Computed values

When the (11-20) surface of Ga2AlN3 (P3m1) (7.9 Å film) is calculated with LDA (remark: doubtful: it includes the strain energy of another functional's geometry), the surface energy is 2.26 J/m².
When a neutral O vacancy (site 3 of 4) in Zr2GeSiO8 (Cmm2) (24-atom cell) is calculated with HSE06@PBE, the theoretical widest gap near the Fermi level is 3.747 eV and the theoretical gap between filled and empty levels is 3.747 eV.
We ran GGA-PBEsol on a (112̄0)-oriented ordered K₂Se₀.₅Te₀.₅ surface (No. 166) (5.6 Å thin film) and found that its theoretical smallest direct gap is 1.944 eV.
When a (001)-oriented rutile TiO₂ surface (8.9 Å thin film) is calculated with GGA-PBEsol, the ionization potential is 6.43 eV. As measured, the (001) surface of TiO2 (P42/mnm) has an ionisation energy of 7.57 eV (single crystal, (001) face, UPS work function plus XPS valence-band edge).
We ran PBE+D3 on the (001) surface of orthorhombic LaGaO3 (Pnma) (8.3 Å film) and found that its electron affinity is 3.34 eV.
When Ga substituting for Al in CoAl3 (Pm-3m) (1 in 24) is calculated with revPBE (remark: doubtful: it includes the strain energy of another functional's geometry), the substitution energy is 0.41 eV.
When CdInGaO4 (Imma) is calculated with GGA-PBE, the lattice constant a is 6.282 Å, the lattice constant b is 6.498 Å and the lattice constant c is 9.051 Å.
We ran GGA-PBEsol on the (11-20) surface of AlB2-type VB2 (P6/mmm) (7.5 Å film) (remark: doubtful: it includes the strain energy of another functional's geometry) and found that its surface energy is 3.48 J/m².
When VNbO5 (P1) is calculated with r²SCAN, the theoretical band gap is 2.10 eV.
When Si_Al (site 2 of 2) in ordered In₀.₂Ga₀.₄Al₀.₄P (No. 44) (25% Si doping) is calculated with r²SCAN, the theoretical widest gap near the Fermi level is 1.247 eV and the theoretical gap between filled and empty levels is 0.000 eV.
We ran GGA-PBEsol on a (110)-oriented Ge₂N₂O surface (No. 36) (4.9 Å thin film) and found that its surface energy is 1.38 J/m².
When In₄AlGaP₄As₂ (No. 8) is calculated with GGA-PBE, the mean distance from Ga to its 4 nearest neighbours is 2.472 Å and the mean distance from Al to its 4 nearest neighbours is 2.447 Å.
When a (112̄0)-oriented ordered In₀.₅Al₀.₅P₀.₅As₀.₅ surface (No. 160) (8.1 Å thin film) is calculated with HSE06@PBE, the electron affinity is 3.75 eV.
When Cd_Ga in SrCu₂Ga (No. 166) (25% Cd doping) is calculated with LDA, the density of states within about 0.4 eV of the Fermi level is 0.459 states/eV per atom.
When ZnNi2O4 (Fd-3m) is calculated with r²SCAN, the density of states within about 0.4 eV of the Fermi level is 0.451 states/eV per atom, the spin polarisation near the Fermi level is 99.98 % and the largest spin moment on one atom is 0.949 μB.
When As_Se (next to 3 Al) in ZnAl₂Se₄ (No. 40) (12.5% As doping) is calculated with PBEsol0, the theoretical widest gap near the Fermi level is 1.338 eV and the theoretical gap between filled and empty levels is 0.000 eV. In experiments on undoped ZnAl2Se4 (phase not stated), the band gap is 3.68 eV (single crystal, 10 K, direct, A exciton series limit, E||c, excitonic reflection spectra).
When a (112̄0)-oriented In₅Sb₄Bi surface (No. 160) (9.3 Å thin film) is calculated with PBE+D3, the theoretical smallest direct gap is 0.776 eV.
We ran GGA-PBE on a (111)-oriented FeSi₂ surface (No. 225) (12.4 Å thin film) and found that its surface energy is 1.32 J/m².
When Cu_Be in BeZnO₂ (No. 156) (1 in every 9 substituted) is calculated with GGA-PBE, the lattice constant a is 3.017 Å, the lattice constant c is 5.003 Å, the mean distance from the doped site to its 4 nearest neighbours is 2.023 Å and the change in volume per atom is 2.865 %.
We ran GGA-PBE on a (001) thin film of Na₃PS₄ (~14 Å thick, indexed on the ordered crystal's axes, outermost S replaced by Te) and found that its electron affinity is 3.86 eV.
We ran r²SCAN on Cd_Zn× in ordered Cd₀.₇₅Zn₀.₂₅Se₀.₂₅Te₀.₇₅ (No. 160) (32-atom supercell) and found that its theoretical widest gap near the Fermi level is 0.856 eV and its theoretical gap between filled and empty levels is 0.856 eV.
We ran SevenNet-0 (machine-learned potential) on a (001)-oriented AgTcO₄ surface (No. 88) (8.3 Å thin film) and found that its surface energy is 0.12 J/m².
We ran HSE06@PBE on SiGeN₂O (No. 4) and found that its theoretical smallest direct gap is 5.058 eV.
We ran GGA-PBEsol on ordered Na₂Se₀.₇₅S₀.₂₅ (No. 221) and found that its static dielectric constant is 7.1.
When Sc_Ta in gamma′-TaCo₃ (1 in every 8 substituted) is calculated with r²SCAN, the density of states within about 0.4 eV of the Fermi level is 0.891 states/eV per atom.
We ran SevenNet-l3i5 (machine-learned potential) on a neutral Mg-on-Zn antisite (site 1 of 2) in MgZn3O4 (I-42m) (32-atom cell, from the pure elements) and found that its formation energy is -2.35 eV.
When the (10-10) surface of HfN (P63/mmc) (5.5 Å film) is calculated with GGA-PBE, the surface energy is 1.93 J/m².
When a (001)-oriented FeB-type TiSi surface (No. 62) (9.9 Å thin film) is calculated with GGA-PBEsol, the work function is 4.13 eV.
When a (101̄0)-oriented Ni₂P surface (No. 189) (10.1 Å thin film) is calculated with LDA, the theoretical band gap is 0.00 eV. When bulk Ni2P (P-62m) is measured, the band gap is 0 eV (metallic, no gap).
When a (110) film of InP (about 8 Å thick, with N for the outermost P) is calculated with GGA-PBE, the ionization potential is 4.83 eV.
We ran GGA-PBEsol on a (110)-oriented cubic TaC surface (11.0 Å thin film) and found that its mean distance to the nearest neighbour is 2.172 Å, its distance between the film's outermost nuclei is 9.464 Å and its shortest distance between two atoms is 2.088 Å.
We ran PET-MAD-S 1.6+D3(BJ) (machine-learned potential) on ordered CaSe₀.₅S₀.₅ (No. 123) and found that its elastic Debye temperature is 394.3 K.